MgSiF6 [P4/mmm] was studied in DFT-LDA, where its average volume per atom equals 12.9 Å³ per atom.
Within DFT (PBEsol), Sn₃GeSi₂N₈ [Pm] is found to have a cell length a of 8.127 Å, a b-axis lattice constant of 3.172 Å, a c-axis lattice parameter of 8.273 Å, a mass density of 5.265 g/cm³, a ⟨dNN⟩ of 1.843 Å and an interaxial angle β in the conventional cell of 118.0 degrees.
Si₄GeSn₃ [Cmm2] (+1.6% biaxial strain parallel to (001), zero out-of-plane strain) was studied in revTPSS, where its electronic density of states near the Fermi level (within about 0.2 eV) equals 0.032 states/eV per atom, its strain energy equals 5.739 meV per atom and its ⟨σ∥⟩ (tension positive) equals 2.173 GPa.
Within PBEsol0, InAlSb2 [P-4m2] is found to have a calculated Eg of 1.52 eV.
Within SCAN, GePb₄C₅ [R3m] (remark: doubtful: it includes the strain energy of another functional's geometry) is found to have a formation energy of 1.13 eV atom⁻¹.
argutite (GeO₂) was studied in MACE-MPA-0 (machine-learned potential), where its min. optical phonon freq. at Γ (imag. as negative) equals 159.8 cm-1.
Within DFT (PBE), InGa3N4 [P3m1] (-0.5% biaxial strain in the (0001) plane) is found to have an out-of-plane strain normal to (0001) of 0.253 %.
TaCrO₄ [Pmn2₁] (ferromagnetic) was studied in vdW-DF-C09 (remark: doubtful: it includes the strain energy of another functional's geometry), where its formation energy equals -2.54 eV atom⁻¹.
Na₂SO [P31m] was studied in mBJ (remark: doubtful), where its direction-averaged hole mass mh (harmonic mean) equals 4.978 m0.
SnSi7 [Amm2] (on the lattice of GeSi7) was studied in DFT (PBEsol), where its electronic density of states near the Fermi level (within about 0.2 eV) equals 0.039 states/eV per atom.
SnSi₃Ge₄ [Amm2] (under 3 GPa pressure) was studied in PET-MAD-S 1.6 (machine-learned potential), where its average volume per atom equals 22.2 Å³ per atom.
TaW4C5 [P-6m2] was studied in MACE-MPA-0 (machine-learned potential), where its min. optical phonon freq. at Γ (imag. as negative) equals 75.27 cm-1.
Within DFT (PBE), FeO [P42/mmc] (remark: not the ground state) is found to have a net magnetization of 1.10 μB/atom.
When Pd3Ta (I4/mmm) is measured, the volume is 15.01 Å³/atom (diffraction). Within PET-OMat-S (machine-learned potential), TiAl3-type Pd₃Ta is found to have an average volume per atom of 15.6 Å³ per atom.
NaInClI [R3m] (at 2 GPa) was studied in r2SCAN meta-GGA, where its calculated minimum direct energy gap equals 2.964 eV.
Within RPBE, GaInZn₃O₆ [R3m] (+1.2% strain applied along the [11̄00] axis) is found to have a calculated minimum direct energy gap of 1.352 eV.
Cu₂BaS₃ [Cmcm] (lattice fixed to that of BaFe₂S₃) was studied in DFT (PBE), where its electronic density of states near the Fermi level (within about 0.4 eV) equals 0.747 states/eV per atom.
SnTiS₄ [Imma] was studied in PET-MAD-S 1.6 (machine-learned potential), where its K0 equals 46 GPa.
Experimentally, Si3N4 (P63/m) has a volume of 10.40 Å³/atom (295 K, diffraction). Within DFT (PBEsol), β-Si₃N₄ is found to have an average volume per atom of 10.5 Å³ per atom.
ZnAc₂Ge [Fm3̄m] was studied in r2SCAN meta-GGA, where its mass density equals 8.301 g/cm³, its ⟨dNN⟩ equals 3.376 Å, its cell length a equals 7.796 Å and its ⟨dNN⟩ (Ge site, 8-fold coordination) equals 3.376 Å.
Within rSCAN, MgO [Fm3̄m] (-1.5% strain applied along the [111] axis) is found to have an electron effective mass m* of 0.35 m0.
Within DFT (PBEsol), Al₂CoRh [P4/mmm] (-1.5% strain applied along the [100] axis) is found to have a calculated Eg of 0.00 eV.
SnHf₂SiO₈ [Cmm2] (under biaxial strain of -0.75% in the (010) plane) was studied in MACE-MPA-0 (machine-learned potential), where its strain energy equals 2.095 meV per atom and its ⟨σ∥⟩ (tension positive) equals -3.961 GPa.
SnInAgCu [P3m1] (under biaxial strain of +1% in the (101̄0) plane) was studied in DFT (PBEsol), where its average volume per atom equals 20.9 Å³ per atom.